Computed values

formula; space group; case; experimental value; functional; remark; result
Ca3Zn2P4; C2/m; -; -; MACE-MPA-0 (machine-learned potential); -; θD from the mean sound velocity 396.2 K
NbIrPb; F-43m; -; -; rSCAN; -; enthalpy of formation -0.29 eV atom⁻¹
MgSc2SnO6; R3; under 12 GPa; -; SCAN; -; theoretical minimum direct energy gap 4.976 eV
ordered CaMg0.5Zn1.5; R-3m; -; -; r²SCAN; -; intrinsic resistivity at 300 K 20.8 micro-ohm cm
cesium hexafluoroosmate(V) (CsOsF6); R-3m; +1.2% shear deformation between [1-100] and [11-20]; -; HSE06; without LO-TO splitting; highest phonon wavenumber at q = 0 (without LO–TO splitting) 693 cm-1
beta-InSe; P63/mmc; +2% uniaxial strain along [1-100], other dimensions held; -; HSE06+D3; -; "average nearest-neighbor distance ⟨dNN⟩ 2.647 Å; shortest center-to-vertex distance in the In coordination polyhedron 2.647 Å; longest In–neighbour distance in the first coordination sphere 2.793 Å"
In4PAsSb2; R3m; -; -; MACE-MPA-0+D3(BJ) (machine-learned potential); without LO-TO splitting; highest phonon wavenumber at q = 0 (without LO–TO splitting) 290 cm-1
Pb2HfOS3; Immm; -; -; PBEsol; without LO-TO splitting; highest phonon wavenumber at q = 0 (without LO–TO splitting) 510 cm-1
rock-salt ZrN; Fm-3m; -; -; revTPSS; -; "electronic DOS in a window of about ±0.2 eV centered on the Fermi energy 0.331 states/eV per atom; ⟨vF⟩ 10.23 10⁵ m/s"
ordered SnS0.25Se0.75; R-3m; uniaxially strained by -3.6% along [1-100]; unstrained SnS0.25Se0.75 (alloy, Pnma): band gap 0.99 eV (77 K); HSE06; -; theoretical bandgap energy 0.00 eV
B2 CoFe; Pm-3m; (110) in-plane biaxial strain of +2.4%, no out-of-plane cell relaxation; -; MACE-MPA-0 (machine-learned potential); -; lowest zone-center optical phonon frequency (negative if imaginary) 201.8 cm-1
B2Cl3I3; P-6; -; -; LDA; "doubtful: it relaxed to a cell whose proportions differ from the given one's by over 8%; without LO-TO splitting"; highest phonon wavenumber at q = 0 (without LO–TO splitting) 933 cm-1